Task: estimate the HSE06+D3 result for rhombohedral Au2SnBr6 (space group R-3) (at 4 GPa).
Answer: cell parameter a 6.660 Å, volumetric mass density 7.256 g cm⁻³, average distance from each atom to its closest neighbor 2.546 Å and mean distance d_avg of the 3 nearest atoms from the Au site 2.539 Å

Task: estimate the HISS result for orthorhombic NbWRhCu (space group Pmm2).
Answer: density of states within about 0.2 eV of the Fermi energy 0.468 states/eV per atom and ⟨vF⟩ 5.497 10⁵ m/s

Q: What does WC give for tetragonal ScTaAg8 (space group P4/m)?
A: The density of states within about 0.2 eV of the Fermi energy is 0.344 states/eV per atom.

Task: estimate the MACE-MPA-0 (machine-learned potential) result for rhombohedral Ni3C (trinickel carbide) (space group R-3c) ([11-20] axis strained uniaxially by +2%).
Answer: cell volume per atom 9.8 A^3/atom

Q: What does PET-OMAD-S (machine-learned potential) give for ε1-Cu3Ge (space group Pmmn) (+3% biaxial strain in the (010) plane, other dimensions held)?
A: The wavenumber of the lowest-lying optical phonon at the Brillouin zone centre (negative if imaginary) is 73.08 cm⁻¹.

Q: What does SevenNet-l3i5+D3(BJ) (machine-learned potential) give for H6O2ICl (space group R3m)?
A: The elastic constant C44 is 6.03 GPa, the maximum zone-centre phonon frequency ω_max of the modelled cell is 2925 cm⁻¹, the mixing enthalpy with respect to R3m H3OI and R3m H3OCl is 10.06 meV/atom and the Voigt-Reuss-Hill Poisson ratio ν_VRH is 0.303.

Task: estimate the DFT (LDA) result for MnAl5 (space group P-62m) (+1% biaxial strain in the (0001) plane).
Answer: E_strain 2.495 meV/atom and half-trace of the in-plane stress tensor (compression negative) 2.663 GPa

Q: What does PET-MAD-S 1.6 (machine-learned potential) give for rhombohedral ordered Cd0.2Zn0.8Se (space group R3m) (ε_biax = -2.25% in the (0001) plane) (remark: without LO-TO splitting)?
A: The ω_max(Γ) is 246 cm⁻¹.

Q: What does DSH give for tetragonal BeCd3S4 (space group I-42m)?
A: The calculated Eg (direct) is 3.181 eV.

Task: estimate the PET-OMat-S (machine-learned potential) result for orthorhombic ordered In0.8Ga0.2P0.2As0.8 (space group Imm2).
Answer: wavenumber of the lowest-lying optical phonon at the Brillouin zone centre (negative if imaginary) 44.55 cm⁻¹

Task: estimate the DFT (LDA) result for Ga2NSb (space group Pmc21) (at 6 GPa).
Answer: cell volume per atom 17.3 A^3/atom

Task: estimate the DFT (r2SCAN) result for orthorhombic Nb2Mo4RuPt (space group Pmmm).
Answer: volumetric mass density 11.29 g cm⁻³, average distance from each atom to its closest neighbor 2.556 Å, cell parameter a 5.022 Å, b-axis length 5.023 Å, c-axis length 5.051 Å and mean distance d_avg of the 12 nearest atoms from the Ru site 2.803 Å

Q: What does DFT (PBEsol) give for trigonal MgYCuP2 (space group P3m1)?
A: The G_VRH is 49.21 GPa, the Young's modulus (Voigt–Reuss–Hill average) is 122.7 GPa, the elastic constant C11 is 175.8 GPa, the elastic constant C12 is 51.26 GPa, the elastic constant C13 is 52.18 GPa and the elastic constant C33 is 95.17 GPa.

Task: estimate the hybrid DFT (HSE06) result for orthorhombic FeCoNiZnN (space group Pmmm).
Answer: cell volume per atom 10.9 A^3/atom

Q: What does rVV10 give for 3R-molybdenum(IV) telluride (space group R3m)?
A: The cell volume per atom is 26.6 A^3/atom.
Measurements on MoTe2 (P63/mmc) find a volume of 24.96 Å³/atom (diffraction).

Q: What does DFT (LDA) give for wolframite-type magnesium molybdate (space group P2/c)?
A: The CBM effective mass is 1.64 m₀.

Task: estimate the optB88-vdW result for trigonal Zr6N (space group P-31m).
Answer: density of states within about 0.2 eV of the Fermi energy 0.912 states/eV per atom

Task: estimate the DFT (PBEsol) result for VPt (space group Pm-3m) (on the lattice of VRu).
Answer: largest local magnetic moment (spin contribution) 1.042 μ_B

Q: What does HSEsol give for hexagonal Y3AgAl3Si2 (space group P-62m)?
A: The cell volume per atom is 19.4 A^3/atom.

Task: estimate the MACE-MPA-0+D3(BJ) (machine-learned potential) result for rhombohedral B7As2Sb5 (space group R3m).
Answer: cell volume per atom 16.9 A^3/atom

Task: estimate the r2SCAN+SOC result for Sr6As3ICl2 (space group C2/m).
Answer: cell volume per atom 33.1 A^3/atom

Task: estimate the DFT (r2SCAN) result for GaB3As3Sb (space group P3m1).
Answer: calculated Eg (direct) 0.523 eV

Q: What does hybrid DFT (HSE06) give for tetragonal HfThCl8 (space group I-4m2)?
A: The wavenumber of the lowest-lying optical phonon at the Brillouin zone centre (negative if imaginary) is 39.76 cm⁻¹.

Task: estimate the DFT (PBEsol) result for tetragonal In6As5Sb (space group P-4m2) (remark: doubtful).
Answer: c-axis phonon thermal conductivity κph at T = 300 K 9.766 W m⁻¹ K⁻¹